Simulation summary

Within N12-SX, a Ge substitutional on P in a sheet of CaPS3 (1-in-6 replacement) (remark: doubtful: the cell's symmetry or starting geometry may have kept it from a lower structure) is found to have a calculated largest eigenvalue gap in the neighborhood of the Fermi level of 2.383 eV, a calculated HOMO-LUMO gap of 1.158 eV and a largest atomic spin magnetic moment of 0.126 μ_B.
Li2SiTeSe2 (Cmc21) was studied in r²SCAN, where its heat of formation equals -0.89 eV/atom.
Within r²SCAN, CrMo3C2 (Fmm2) is found to have a heat of formation of 0.25 eV/atom.
Within PET-OMat-S (machine-learned potential), Zr4Fe2As3 (Amm2) is found to have a G_H of 73.55 GPa, an aggregate Young's modulus Y (VRH) of 187.1 GPa, a highest phonon frequency at q = 0 for the cell used in the calculation of 276.9 1/cm, a Poisson's ratio from the Hill-averaged bulk and shear moduli of 0.272, a longitudinal wave velocity of the polycrystalline aggregate of 5.597 km s⁻¹ and a transverse elastic wave velocity in the polycrystal of 3.134 km s⁻¹.
A (100) film of CeCu2Si2 (~8 Å thick, outermost Ce replaced by La) was studied in HSE, where its calculated E_gap equals 0.00 eV.
In the lab, undoped GaTaO4 (P2/c) shows a band gap of 4.61 eV (powder, diffuse reflectance). Within HSE, a S substitutional on O (next to 1 Ga and 2 Ta) in wolframite-type GaTaO4 (dopant: S, 6.25%) is found to have a calculated largest eigenvalue gap in the neighborhood of the Fermi level of 3.522 eV and a calculated HOMO-LUMO gap of 3.522 eV.
The (100) surface of Ge2C (I-4m2) (7.0 Å film) was studied in optPBE-vdW (remark: doubtful: it includes the strain energy of another functional's geometry), where its surface energy σ equals 1.21 J/m^2.
Within MACE-MPA-0+D3(BJ) (machine-learned potential), a neutral native Se interstitial in Ca2Al2Se5 (P-3m1) (36-atom supercell, referenced to the pure elements) is found to have a defect formation energy of 1.01 eV.
The (110) face of CaZnSn (F-43m) (t_film = 11.7 Å) was studied in vdW-DF-cx, where its density of states within about 0.2 eV of the Fermi energy equals 0.187 states/eV per atom.
In7HgP4As4 (P1) (close dopant pair) was studied in HSE (remark: doubtful: it includes the strain energy of another functional's geometry), where its defect pairing energy (negative when pairing is favourable) equals -0.097 eV.
Within mBEEF, an In substitutional on Sn (site 2 of 4) in Sn2Si2Ge3 (Cm) (1-in-12 replacement) (remark: doubtful: it includes the strain energy of another functional's geometry) is found to have an energy of substitution of 0.29 eV.
Within GAM, MnFeCoPd (P4mm) is found to have a total magnetic moment per atom of 2.11 μB per atom.
The (100) surface of Ti2Pt (I4/mmm) (7.8 Å film) was studied in GGA-PBEsol, where its surface energy σ equals 2.51 J/m^2.
BaRhTeO6 (P312) was studied in WC, where its density of states within about 0.2 eV of the Fermi energy equals 0.559 states/eV per atom, its spin polarization near E_F equals -80.88 % and its largest atomic spin magnetic moment equals 0.547 μ_B.
A neutral missing Ni atom in SrVNiAs2 (I-4m2) (25-atom supercell, referenced to the pure elements) was studied in optPBE-vdW (remark: doubtful: it includes the strain energy of another functional's geometry), where its defect formation energy equals 1.02 eV.
RuRh (P-3m1) was studied in HSE, where its calculated E_gap equals 0.00 eV.